Computed values

PET-OMat-S (machine-learned potential) run on RuIrNi3Al5 in P1 finished: average volume per atom = 13.8 Å3/atom
rVV10 run on PbRuO3 in P2_1/m finished: average volume per atom = 13.6 Å3/atom
PET-OMAD-S (machine-learned potential) run on CaLaCuAsP in Cm finished: average volume per atom = 24.1 Å3/atom
r2SCAN run on Sc4AuAg2Cd in R-3m, +3% uniaxial strain along [0001] finished: average volume per atom = 20.5 Å3/atom
PBEsol run on Mg3Zn3Se4Te2 in P3m1 finished: average volume per atom = 26.3 Å3/atom
MACE-MPA-0 (machine-learned potential) run on Ru2Si in P-62m finished: average volume per atom = 13.0 Å3/atom
PBEsol run on Zr5WZn2 in I4/mmm, -1% equibiaxial strain in (110) finished: average volume per atom = 18.7 Å3/atom
MS-PBEl run on SrZn5 in F-43m finished: average volume per atom = 19.1 Å3/atom [experimental value: SrZn5 (Pnma): volume = 19.59 Å³/atom (diffraction)]